First-principles data

ScIn3Ga4O12 [C2/m]
functional: PBEsol
energy of formation: -2.0 eV per atom

HgZn3S4 [P3m1]
functional: HSE06
energy of formation: -0.8 eV per atom

CoTi [Cmcm]
functional: HSE06
remark: doubtful: it includes the strain energy of another functional's geometry
energy of formation: -0.2 eV per atom
measured: CoTi (Pm-3m): formation enthalpy = -82.6 kJ/mol, or -0.428 eV/atom (298 K, direct synthesis calorimetry)

Cu2Ir5 [Immm]
functional: PBEsol
energy of formation: 0.1 eV per atom

CoGa2Ir [P4/mmm]
functional: HSE06
remark: doubtful: it includes the strain energy of another functional's geometry
energy of formation: -0.4 eV per atom

KLi2Sb [Pmmn]
functional: WC
remark: doubtful: it includes the strain energy of another functional's geometry
energy of formation: -0.6 eV per atom

Au3TaSeS3 [R3m]
functional: WC
remark: doubtful: it includes the strain energy of another functional's geometry
energy of formation: -0.3 eV per atom

Au2Pd2Ti3Zr5 [Imm2]
functional: r2SCAN
energy of formation: -0.4 eV per atom

Ag2Al [C2/c]
functional: TM
remark: doubtful: it includes the strain energy of another functional's geometry
energy of formation: -0.1 eV per atom

CoCuInSb [Pmn2_1]
functional: PBEsol
energy of formation: 0.0 eV per atom

CoRu5Ta4 [C2/m]
functional: HSE06
remark: doubtful: it includes the strain energy of another functional's geometry
energy of formation: -0.4 eV per atom

Na2Sb2Se3S [Pm]
functional: PBEsol
energy of formation: -0.6 eV per atom

HfN2W [P-6]
functional: r2SCAN
energy of formation: -1.2 eV per atom

chalcopyrite AlAs2Ga [I-42d]
functional: WC
remark: doubtful: it includes the strain energy of another functional's geometry
energy of formation: -0.4 eV per atom

PbSrTe2 [P-31m]
functional: PBEsol
energy of formation: -1.0 eV per atom

C5Ta3Ti2 [R-3m]
functional: SG4
remark: doubtful: it includes the strain energy of another functional's geometry
energy of formation: -0.8 eV per atom

AlCaGaIr [R3m]
functional: MACE-MPA-0 (machine-learned potential)
energy of formation: -0.6 eV per atom

AsMnS2Se2 [P-1]
functional: LDA
remark: doubtful: it includes the strain energy of another functional's geometry
energy of formation: -0.3 eV per atom

Bi2CaO4 [C2/m]
functional: LDA
remark: doubtful: it includes the strain energy of another functional's geometry
energy of formation: -2.1 eV per atom

LaYRu2Si2 [P4mm]
functional: HSE06
energy of formation: -1.0 eV per atom

Ag3Ba2In6 [P-62m]
functional: PET-OMAD-S (machine-learned potential)
energy of formation: -0.3 eV per atom

La2MgY [C2/m]
functional: r2SCAN
energy of formation: 0.0 eV per atom

Mg2Cd2S3Se [Amm2]
functional: WC
energy of formation: -1.0 eV per atom

RbCdSbBr2Cl4 [C2]
functional: rSCAN
remark: doubtful: it includes the strain energy of another functional's geometry
energy of formation: -1.3 eV per atom

GaInNb6 [Pm-3]
functional: PBEsol
energy of formation: -0.1 eV per atom

Zr4HfWPd2Si8 [Cm]
functional: SevenNet-0 (machine-learned potential)
remark: doubtful: it relaxed to a cell whose proportions differ from the given one's by over 8%
energy of formation: -0.7 eV per atom

Ga5NP4 [I-4]
functional: LDA
remark: doubtful: it includes the strain energy of another functional's geometry
energy of formation: -0.4 eV per atom

MoNb2Ta4 [Cmmm]
functional: HSE06
energy of formation: 0.0 eV per atom

NOV16 [Cmmm]
functional: r2SCAN
energy of formation: -0.5 eV per atom

LaYCu4Si4 [Cmmm]
functional: PBEsol
energy of formation: -0.6 eV per atom

N7Nb4Ta3 [Amm2]
functional: PBEsol
energy of formation: -1.3 eV per atom

NP7Si8 [Cm]
functional: MS-B86bl
remark: doubtful: it includes the strain energy of another functional's geometry
energy of formation: -0.1 eV per atom